[DFT (r2SCAN)] CdZrMo2S6 [P63/m], (0001) surface: surface formation energy = 0.44 J/m^2
[DFT (r2SCAN)] Hg2Zr5N4 [P-3m1]: volumetric mass density = 9.32 g/cm³, E_compound − E_competing phases = 11 meV/atom, cohesive energy per atom = 5.87 eV/atom, DOS at the Fermi level = 0.42 per eV per atom
[VASP (PBE+U)] Ag(100)|MgO|NiO at −1.5% strain: work function (WF) = 3.70 eV, energy of ordering (ΔE_order) = 50.5 meV, interface separation work (W_sep) = 0.321 J/m^2
[DFT (r2SCAN)] Tm3Cu4Si4 [Immm], (121) surface (remark: on (121), with the saddle 0.17 eV below the gas): r2SCAN activation energy for NH3 dissociation from the gas phase = 0.00 eV
[DFT (r2SCAN)] ScMg2Al20 [Amm2]: volumetric mass density = 2.75 g/cm³, E_compound − E_competing phases = 25 meV/atom, cohesive energy per atom = 3.51 eV/atom, DOS at the Fermi level = 0.35 per eV per atom
[DFT (r2SCAN)] AlB2-type TiB2 [P6/mmm], interstitial H: interstitial hydrogen binding energy = -1.56 eV, excess volume of the cell with one added H atom over the pristine cell = 1.9 Å3, M_tot(host cell + one H atom) − M_tot(host cell) = 0.00 Bohr magnetons
[DFT (r2SCAN)] α-Be3N2: volumetric mass density = 2.74 g/cm³, E_compound − E_competing phases = -1212 meV/atom, cohesive energy per atom = 5.41 eV/atom; vs experiment: density 2.71 g/cm³ (cubic)
[our DFT code (PBEsol)] HfO2: polar orthorhombic HfO2 with 1 Al and 3 H added, and 1 Hf removed, structure 91989b: energy relative to the starting structure = -0.89 eV
[DFT (PBEsol)] 20-micron 4H-BP layer with 6.83E15/cm³ doping: mixing enthalpy ΔH_mix relative to the binaries = 2.0 meV/atom
[DFT (PBE)] BaYAu2Ge2 [P-6m2]: heat of formation = -0.76 eV/atom
[DFT (r2SCAN)] Rb3GaO3 [C2/m]: volumetric mass density = 4.44 g/cm³, E_compound − E_competing phases = -30 meV/atom, cohesive energy per atom = 3.66 eV/atom
[DFT (r2SCAN)] Si: silicon with 1 C and 4 O added, structure 72ddc9: energy relative to the starting structure = -4.67 eV
[VASP (PBEsol with hybrid band edges)] 4H polytype of SiC containing 10^20.5 Al dopant atoms/cm³ after growth at 2200 °C with anion share 1: log₁₀ of the free-hole density n_h in cm⁻³ = 18.20, acceptor binding energy = 0.354 eV, log10(compensating charge concentration [cm^-3]) = 18.59, thermodynamic supersaturation = 0.116 eV
[DFT (PBE)] Lu2O2(SO4) [I-42m]: calculated VBM–CBM gap = 4.92 eV
[ΔSCF r²SCAN] diamond NV⁻ (cap Ge, ε = (+2, +2, +2)%): ZPL = 1.521 eV
[DFT (r2SCAN)] Rb2Li3InS4 [P4222]: heat of formation = -1.39 eV/atom
[HSE06+D3] monoclinic Cu2GeS3: calculated VBM–CBM gap = 1.51 eV; vs experiment: band gap 1.59 eV (exciton photoluminescence)
[HSE06 with charged-cell correction] 4H polytype of SiC containing 10^20.3 Al atoms/cm³ and 10^19.8 Ge atoms/cm³ as dopants after growth at 2200 °C with anion share 1: acceptor binding energy = 0.213 eV
[r²SCAN+rVV10] K3WP3 [Cmc21]: volumetric mass density = 3.00 g/cm³, cohesive energy per atom = 3.55 eV/atom, DOS at the Fermi level = 0.199 per eV per atom
[DFT (LDA)] Cu6Ga4S9 [Cm]: cell volume per atom = 17.1 Å^3/atom
[DFT (r2SCAN)] NaMgH3 [R-3c]: heat of formation = -0.30 eV/atom; vs experiment: NaMgH3 (Pnma): formation enthalpy -145 kJ/mol, or -0.301 eV per atom (from hydrogen's equilibrium pressures)
[HSE06 level and multiphonon plus radiative capture, with detailed balance] Al13Ga23N36:C: temperature of the DLTS peak = 576 K
[hybrid DFT (HSE06)] Rb2AgSbCl6 [R-3]: calculated smallest direct band-gap energy E_g,dir = 3.32 eV
[DFT (r2SCAN)] In2Ti2O7 [Fd-3m]: cell volume per atom = 11.2 Å^3/atom
[DFT (PBE)] PtBe2 [Fd-3m], (211) surface: electron work function = 4.64 eV
[DFT (r2SCAN)] Sb(PO4)F2 [P4/n]: volumetric mass density = 3.25 g/cm³, cohesive energy per atom = 4.53 eV/atom
[DFT (PBE)] Cs2Cu6Au9 [P4/mmm], (001) surface: surface formation energy = 0.22 J/m^2
[GW (G₀W₀@r²SCAN)] BaB2O3(OH)2 [P2/c]: calculated VBM–CBM gap = 8.01 eV
[r²SCAN+rVV10] PaTe [Pm-3m], (110) surface: electron work function = 3.24 eV
[r²SCAN+rVV10] 4H-Ge: net spin moment = 0.00 μB per atom
[r²SCAN+rVV10] Li4TlSbO6 [C2/m]: heat of formation = -1.80 eV/atom
[r²SCAN+rVV10] CeB2C2 [P4/mbm]: heat of formation = -0.52 eV/atom